{"compound": "monoclinic PtZnZr4", "space_group": "C2/m, monoclinic", "method": "PBEsol", "formation energy from the elements [eV/atom]": -0.48}
{"compound": "cubic AlSb", "system": "-3.6% equibiaxial strain in (001)", "measured": "unstrained AlSb (F-43m): highest zone-centre phonon = 319 cm⁻¹ (infrared reststrahlen reflectivity)", "method": "LDA", "remark": "without LO-TO splitting", "maximum zone-center phonon frequency (no LO-TO splitting) [cm^-1]": 334}
{"compound": "rhombohedral Cl3CsMn", "space_group": "R-3m, rhombohedral", "measured": "formation enthalpy = -228.8 kcal/mol (Cl3CsMn-I, rhombohedral, 298 K, solution calorimetry)", "method": "PBEsol", "remark": "not the ground state", "formation energy from the elements [eV/atom]": -1.51}
{"compound": "rhombohedral Ca4O6Pt", "space_group": "R-3c, rhombohedral", "method": "HSE06@PBE", "computed bandgap [eV]": 4.17}